Simulation summary

r2SCAN run on ordered SnGe₁.₅Si₀.₅N₄ in Cm, under uniaxial strain of -1.2% in the [001] direction finished: theoretical smallest direct gap = 1.627 eV
PBE run on ordered Al₀.₅Ga₀.₅F₃ in R3̄, biaxial ε_∥ = +0.75%, (0001) plane finished: lattice constant a = 5.105 Å, lattice constant c = 12.91 Å, density = 3.602 g/cm³, mean distance to the nearest neighbour = 1.840 Å, shortest distance from Al to its first shell of neighbours = 1.828 Å, longest distance from Al to its first shell of neighbours = 1.828 Å
PBE run on VNb₂TaO₈ (vanadium niobium tantalum oxide) in P2/m, under uniaxial strain of +2% in the [100] direction finished: uniaxial stress, positive in tension = 2.816 GPa
PBEsol run on Bi₂Cl₂OTe in P4̄m2 finished: formation energy = -0.43 eV per atom
MACE-MPA-0 (machine-learned potential) run on Hf2SnSe6 in Immm finished: volume = 24.0 Å³ per atom
r2SCAN run on Ba2BiNbO6 in P4/mmm, at 4 GPa finished: density of states within about 0.2 eV of the Fermi level = 0.124 states/eV per atom
PBEsol run on ordered Sn₀.₇₅Ge₀.₂₅O₂ in C2/m, +4.5% biaxial (010) strain at constant perpendicular cell length (remark: doubtful: the gap is so narrow that the bands may be inverted) finished: hole mass (harmonic mean over directions) = 1.567 m_e
HSE03 run on SSe₅Sn₃, two-dimensional structure finished: theoretical band gap = 1.35 eV
PET-OMat-S (machine-learned potential) run on Ru, biaxial ε_∥ = -1%, (0001) plane (remark: without LO-TO splitting) finished: highest zone-center phonon = 248 cm⁻¹
PBE0 run on KNaFeF₄ (potassium sodium iron fluoride) in I4mm, under an applied pressure of 12 GPa finished: largest spin moment on one atom = 3.375 μB
PET-MAD-S 1.6 (machine-learned potential) run on β-Ga₂Se₃ in Cc finished: volume = 25.2 Å³ per atom; vs experimental value: volume 24.56 Å³/atom (diffraction)
LDA (VWN) run on CrC in P-6m2, on the lattice of WC finished: density of states within about 0.2 eV of the Fermi level = 0.441 states/eV per atom, mean Fermi velocity = 2.850 10⁵ m/s, largest spin moment on one atom = 0.000 μB
PBE+U run on Cu₂BiMn₃O₈ (copper bismuth manganese oxide) in P31c finished: lattice constant a = 6.144 Å, lattice constant c = 10.62 Å
r2SCAN run on AgAu₂Pt intermetallic in F4̄3m (remark: without LO-TO splitting) finished: highest zone-center phonon = 153 cm⁻¹
PBE0@PBE run on CsSrBr₃ (cesium strontium bromide) in P1 finished: theoretical smallest direct gap = 6.263 eV
r2SCAN run on VNiSi (vanadium nickel silicide) in F4̄3m finished: density of states within about 0.2 eV of the Fermi level = 1.145 states/eV per atom, mean Fermi velocity = 1.453 10⁵ m/s, spin polarisation near the Fermi level = 96.08 %, largest spin moment on one atom = 0.936 μB
PBEsol run on AlAs₄Ga₅P₂ in R3, under an applied pressure of 2 GPa finished: volume = 21.3 Å³ per atom
PBEsol run on Cr₃FeAs₄ (chromium iron arsenide) in P2/m finished: formation energy = -0.15 eV per atom
HSE06@PBE run on Y2InGaO6 in R3 finished: theoretical smallest direct gap = 4.632 eV
PBE+D3(BJ) run on HAlO2 in Cmc21, -0.8% biaxial strain in the (010) plane finished: electron effective mass = 0.43 electron masses
vdW-DF-C09 run on SnMoS₄ (tin molybdenum sulfide) in P6̄m2 finished: elastic constant C44 = 9.03 GPa
PBE run on ordered Zn₀.₂₅Cd₀.₇₅Se in P4̄3m finished: volume = 27.9 Å³ per atom
LDA run on ordered CdS₀.₂₅Se₀.₅Te₀.₂₅ in Pm (remark: doubtful: the gap is so narrow that the bands may be crossed or inverted) finished: theoretical smallest direct gap = 0.036 eV
r2SCAN run on CGeOSr in P3m1 finished: formation energy = 0.13 eV per atom